- Pb2La4C in I4/mmm: DFT-r2SCAN shear modulus 30 GPa, Young's modulus 77 GPa
- Hf4ON in P21/c: r²SCAN+rVV10 net magnetic moment 0.0 μB per atom
- Ta5N6 in P63/mcm, (10-12)-oriented surface: DFT-r2SCAN (remark: on (10−12), O next to Ta, H to N and Ta) barrier to splitting adsorbed H2O in r2SCAN 0.16 eV, transition-state energy for splitting H2O in r2SCAN -1.113 eV
- stannite SnHgCu2Se4 in I-42m: r²SCAN+rVV10 formation energy -0.3 eV per atom
- Fe2Y2B2C in C2/m: DFT-r2SCAN shear modulus 81 GPa, Young's modulus 202 GPa
- AuCu7 in Fm-3m: r²SCAN+rVV10 shear modulus 57 GPa, Young's modulus 154 GPa
- B2 CoSc, (110)-oriented surface: the study of adsorption in BEEF-vdW (on RPBE's structures) spread of the adsorption energy of O over BEEF-vdW's ensemble 0.30 eV, spread of the adsorption energy of N over BEEF-vdW's ensemble 0.28 eV, spread of the adsorption energy of N less that of O over BEEF-vdW's ensemble 0.32 eV
- InGaSnO5 in Pnma, ion: O, by: vacancy, directions: 3: HSE06 (on a learned potential's structures, which DFT didn't relax again where its forces were small, with any size correction from that potential's own relaxations, and in HSE06's lattice) (remark: here with no correction for the supercell's size) migration barrier for O by vacancies in all three directions, by HSE06 2.54 eV
- SnAl2CdAs4 in I-42m: HSE06+D3 calculated least direct gap 1.65 eV, calculated band gap with spin-orbit coupling 1.54 eV, density 4.97 g/cm³, energy above competing phases 14 meV/atom
- IrSn7Ag16Te8S16 in Fmm2: r²SCAN+rVV10 net magnetic moment 0.0 μB per atom
- Th5Ge4Se in Immm: r²SCAN+rVV10 density 9.16 g/cm³, energy above competing phases 9 meV/atom, cohesive energy 6.19 eV/atom, states at Fermi level 0.42 per eV per atom
- Al3Mo in Immm: DFT-r2SCAN formation energy -0.3 eV per atom
- orthorhombic Fe3B in Pnma, point defect Co_{i}: DFT-r2SCAN change of the cell's net moment with one Co atom added 2.15 μB
- Dy3Se4 in I-43d: DFT-HSE06 (remark: 4f levels left out) calculated band gap 0.0 eV
- B20 GaPd, neutral point defect V_{Pd}, palladium-rich environment: DFT (LDA) formation energy 1.8 eV
- In4AsP3 in Amm2, gap: HSE06, wavelength: 589, thickness: 500: r²SCAN with independent particles and HSE06's gap, where absorption reaches 1 per μm photon energy at which absorption reaches 1 per μm 1.12 eV
- V5S4 in I4/m: DFT (LDA) volume 13 Å³ per atom [measured: volume = 14.47 Å³/atom (diffraction)]
- Co3InN in Pm-3m, (111) surface: DFT-r2SCAN surface energy 1.5 J/m²
- N2H8NaInF6 in Fm-3m: r²SCAN+rVV10 volume 9 Å³ per atom
- O3-type Ni2BiNa3O6: r²SCAN+U largest atomic moment 1.70 μB, magnetisation 0.00 T, lead of parallel spins over the best other order -1 meV per magnetic atom [measured: ordered moment = 2.16 μB (for Ni, 2 K, saturation magnetisation per Ni above 8.3 T)]
- In2Ti2N in R-3m, (0001)-oriented surface: DFT-r2SCAN (remark: on (0001), next to In) barrier to splitting gaseous H2O in r2SCAN 0.75 eV, barrier to splitting adsorbed H2O in r2SCAN 1.00 eV, transition-state energy for splitting H2O in r2SCAN 0.751 eV, energy of H2O's fragments side by side in r2SCAN 0.00 eV
- Tl5Mg7 in Cmmm: DFT-r2SCAN bulk modulus 40 GPa
- RhCr7Nd8O24 in P-1: r²SCAN+U density 7.15 g/cm³, energy above competing phases 5 meV/atom
- α-MoNa2O4: DFT-r2SCAN volume 13 Å³ per atom [measured: volume = 13.50 Å³/atom (298 K, diffraction)]